Calculated properties

As2 Ba1 Hf1 O8 (P3̄m1, no. 164), lattice parameters set to BaHfP₂O₈ values by DD-RSH-CAM => calculated VBM–CBM gap 8.36 eV
C₂₂H₁₈N₄O₆S₂ (P2₁/c, no. 14) by r2SCAN+D3(BJ)-ATM (remark: doubtful) => m_e* 4.66 m_0
Li2HgBr4 (Fmm2) by HISS => calculated VBM–CBM gap 4.27 eV
Al6 Hf1 Ti1 Tl4 (Fmm2, no. 42) by rMS-RPBEl => average DOS within approximately ±0.4 eV of the Fermi level 0.465 states/eV per atom
Ir1 Ru1 Sc2 (Fm3̄m, no. 225) by MACE-MPA-0 (machine-learned potential) => longitudinal wave speed c_L in a polycrystal 5.326 km/s, S-wave velocity of the polycrystalline material 2.922 km/s, Debye temperature (elastic) 380.2 K
C₇H₅NO₅ (P1̄, no. 2), (100) biaxial strain, ε = +1.6% by rVV10 => direction-averaged hole mass m_h (harmonic mean) 2.641 m_0, elastic strain energy 0.306 meV per atom, average in-plane stress (tensile positive) 0.294 GPa
ScPtPd2 (P4/mmm) by AM05 => calculated VBM–CBM gap 0.00 eV
Cu2 Mg1 Y1 (Fm3̄m, no. 225) by PET-OMat-S (machine-learned potential) => K_0 68 GPa
BaSi2 (P4332), +2.4% biaxial strain in the (001) plane, other dimensions held by GW (G0W0@r2SCAN) (remark: doubtful) => calculated minimum direct band gap 0.360 eV; vs experiment: BaSi2 (Pnma): smallest direct gap 1.39 eV (film, 500 nm, 295 K, direct absorption edge from photocurrent spectrum)
Al1 Mo3 (Fm3̄m, no. 225) by DFT-PBEsol => average DOS within approximately ±0.2 eV of the Fermi level 0.818 states/eV per atom, average electron speed at the Fermi level 4.505 10⁵ m/s, polycrystalline shear modulus in the Voigt-Reuss-Hill approximation 63.17 GPa, VRH-averaged elastic modulus E 173.8 GPa, elastic stiffness c11 274.1 GPa, elastic stiffness c12 210.9 GPa
HgScAu (Cmcm) by SG4 => formation energy -0.61 eV atom⁻¹
C₂₃H₁₁F₅O₂S₂ (P1̄, no. 2), at 2 GPa by DFT (LDA) => volume 9.0 Å3/atom; vs experiment: C23H11F5O2S2 (P-1) at ambient pressure: volume 11.21 Å³/atom (293 K, diffraction)